Calculated properties

Calculations on LuCo3NiB (P6/mmm, hexagonal) with r²SCAN+rVV10 yield a K0 of 184 GPa.

Calculations on YMgRhIn3 (Pmma, orthorhombic) with r²SCAN yield a K0 of 81 GPa.

With r²SCAN+rVV10, we obtain for SrCuGa (P2_13, cubic) a K0 of 54 GPa.

Calculations on Nd3Cu4Ge4 (Immm, orthorhombic) with r²SCAN yield a K0 of 98 GPa.

With r²SCAN, we obtain for La3ScO6 (P2_1/c, monoclinic) a K0 of 140 GPa.

Calculations on CaHfRu6B4 (Pmmm) with r²SCAN yield a K0 of 238 GPa.

Calculations on Sc2Co2Ni15 (R-3m, rhombohedral) with r²SCAN yield a K0 of 187 GPa.

Calculations on HgZnSn2As4 (I-4, tetragonal) with r²SCAN+rVV10 yield a K0 of 61 GPa.

With r²SCAN, we obtain for NdNiGa (Pnma, orthorhombic) a K0 of 85 GPa.

Calculations on tin tetraborate (SnB4O7) (Pmn2_1, orthorhombic) with r²SCAN yield a K0 of 146 GPa.

Calculations on CaAc3 (P6_3/mmc, hexagonal) with GGA-PBEsol yield a K0 of 25 GPa.

Calculations on Bi8Se3 (R-3m, rhombohedral) with r²SCAN+D4 yield a K0 of 34 GPa.

With r²SCAN, we obtain for WRh2 (Pnma, orthorhombic) a K0 of 311 GPa.

Calculations on trigonal barium disilicide with r²SCAN yield a K0 of 55 GPa. Measurements on BaSi2 (Pnma) find a bulk modulus of 27.94 GPa (powder, high-pressure X-ray diffraction).

With LDA, we obtain for UZrC2 (R-3m, rhombohedral) a K0 of 223 GPa.

Calculations on CuAu-ordered copper gallium telluride with r²SCAN yield a K0 of 55 GPa. Experiment gives CuGaTe2 (chalcopyrite, I-42d) a bulk modulus of 44 GPa.